* Ba2NiAg3Si2 in P3m1: HSEsol+SOC atomic volume 23 Å3/atom
* TcAuF$_6$ in R-3: WC atomic volume 14 Å3/atom
* Cu$_2$HgTiSeTe$_3$ in Cm: SevenNet-0 (machine-learned potential) atomic volume 28 Å3/atom
* Mg3NiAu2 in P4/mmm: PET-OMat-S (machine-learned potential) atomic volume 17 Å3/atom
* α′-Ag$_3$In in Pm-3m, under uniaxial strain of +1.2% in the [110] direction: SevenNet-l3i5 (machine-learned potential) atomic volume 19 Å3/atom [observed: unstrained Ag3In (Pm-3m): volume = 17.79 Å³/atom (diffraction)]
* CrCu$_3$Al$_2$ in Cmmm: SevenNet-0 (machine-learned potential) atomic volume 13 Å3/atom
* C$_2$H$_7$N$_3$O$_2$ in P-1: rVV10 atomic volume 8 Å3/atom [observed: volume = 7.98 Å³/atom (293 K, diffraction)]
* MnGeSe$_4$ in C2/m, ferromagnetic configuration: rVV10 atomic volume 22 Å3/atom